Simulation summary

Q: What does SevenNet-0 (machine-learned potential) give for Mg6TiO8 (Fm-3m) (-0.75% uniaxial strain along [001]) (remark: without LO-TO splitting)?
A: The top optical phonon is 613 cm-1.

Q: What does DFT-PBEsol give for nickel orthogermanate (Ni₂GeO₄) (Fd-3m) (pressurized to 16 GPa) (remark: without LO-TO splitting)?
A: The top optical phonon is 749 cm-1.

Task: estimate the DFT-PBEsol result for InAlTe3 (R3c) (remark: without LO-TO splitting).
Answer: top optical phonon 251 cm-1

Task: estimate the DFT (LDA) result for CrMn2Ru (Fm-3m) (remark: doubtful; without LO-TO splitting).
Answer: top optical phonon 238 cm-1

Task: estimate the DFT-PBEsol result for BaHfN₂ (I-42d) (remark: without LO-TO splitting).
Answer: top optical phonon 812 cm-1

Q: What does rVV10 give for LaSeCl (Pmmn) (remark: without LO-TO splitting)?
A: The top optical phonon is 194 cm-1.

Q: What does MACE-MPA-0 (machine-learned potential) give for Ba3CaAu (Pm-3m) (remark: without LO-TO splitting)?
A: The top optical phonon is 96 cm-1.

Task: estimate the MACE-MPA-0+D3(BJ) (machine-learned potential) result for Ba₃NiO₄ (R-3c) ([11-20] axis strained by +2.4%, remaining dimensions unchanged) (remark: without LO-TO splitting).
Answer: top optical phonon 458 cm-1

Task: estimate the SevenNet-l3i5 (machine-learned potential) result for NaOsF6 (R-3m) (remark: without LO-TO splitting).
Answer: top optical phonon 672 cm-1

Q: What does hybrid DFT (HSE06) give for TiV₂ (I4/mmm) (remark: without LO-TO splitting)?
A: The top optical phonon is 336 cm-1.

Task: estimate the DFT (r2SCAN) result for CsIn₄I₅ (I4/m) (remark: without LO-TO splitting).
Answer: top optical phonon 109 cm-1

Task: estimate the SevenNet-l3i5 (machine-learned potential) result for TaPd₂ (Immm) ((100) in-plane biaxial strain of -1.5%) (remark: without LO-TO splitting).
Answer: top optical phonon 211 cm-1

Q: What does hybrid DFT (HSE06) give for Nb4V2C3 (P31m) (remark: without LO-TO splitting)?
A: The top optical phonon is 718 cm-1.

Task: estimate the rVV10 result for tellurium(IV) oxide (TeO₂) (C2/c) (remark: without LO-TO splitting).
Answer: top optical phonon 638 cm-1
When TeO2 (alpha-TeO2 tetragonal, P41212) is measured, the highest zone-centre phonon is 784 cm⁻¹ (single crystal, polarized Raman).

Q: What does hybrid DFT (HSE06) give for orthorhombic tungstic oxide (Pbcn) (remark: without LO-TO splitting)?
A: The top optical phonon is 1111 cm-1.

Q: What does DFT (r2SCAN) give for MgCd₂S₂Se (I-4m2) ((001) in-plane biaxial strain of +0.8%) (remark: without LO-TO splitting)?
A: The top optical phonon is 336 cm-1.

Q: What does r2SCAN+D3(BJ) give for Sc2GeSe4 (R-3m) (remark: without LO-TO splitting)?
A: The top optical phonon is 293 cm-1.

Q: What does DFT-PBEsol give for Sc₃GeSe₂ (Immm) (ε_[100] = +1.5%, uniaxial) (remark: without LO-TO splitting)?
A: The top optical phonon is 257 cm-1.

Q: What does DFT-PBEsol give for ZrBiSe (Immm) (on the lattice of ZrSbSe) (remark: without LO-TO splitting)?
A: The top optical phonon is 238 cm-1.

Task: estimate the DFT (r2SCAN) result for BaAg₂As₄ (Fddd) (remark: without LO-TO splitting).
Answer: top optical phonon 246 cm-1

Task: estimate the DFT-PBEsol result for MgHfPtZn (F-43m) (at 10 GPa) (remark: without LO-TO splitting).
Answer: top optical phonon 303 cm-1

Q: What does DFT (LDA) give for Y₂Ni₂GeSi (P-6m2) (remark: without LO-TO splitting)?
A: The top optical phonon is 332 cm-1.

Task: estimate the DFT (r2SCAN) result for KRbLaYTe4 (P2/m) (-1.6% biaxial strain in the (001) plane) (remark: without LO-TO splitting).
Answer: top optical phonon 169 cm-1

Q: What does DFT-PBEsol give for In₅AlAs₆ (P3m1) (remark: without LO-TO splitting)?
A: The top optical phonon is 344 cm-1.